Q: What does HSEsol give for an isolated sheet of HfSSe (space group P2_1/m, No. 11) (number of layers: 1)?
A: The computed band gap is 1.45 eV.

Q: What does r2SCAN+D3(BJ) give for ordered MoSe1.5Te0.25S0.25 (space group P1, No. 1)?
A: The computed band gap is 0.00 eV.

Task: estimate the HSE result for NiMnPd6S8 (space group P2/m, No. 10).
Answer: computed band gap 0.00 eV

Task: estimate the HSE result for PbCs2Ge2Te4 (space group C2/m, No. 12).
Answer: computed band gap 0.99 eV

Q: What does GGA-PBEsol give for the (10-10) surface of Y3RhIn2Al3 (space group P-62m) (18.5 Å film)?
A: The computed band gap is 0.00 eV.

Q: What does optB88-vdW give for Ag4TeSe5 (space group I4/m)?
A: The computed band gap is 0.00 eV.

Task: estimate the r2SCAN+rVV10+SOC result for the (010) surface of Ti3Ru (space group Cmcm) (4.4 Å film).
Answer: computed band gap 0.00 eV

Task: estimate the HSE result for a C54 Al2Ru(001) slab (d_slab = 11.0 Å).
Answer: computed band gap 0.00 eV
In experiments on bulk Al2Ru (Fddd), the band gap is 0.3 eV (polycrystal, 95% dense, Arrhenius fit of resistivity above 500 K).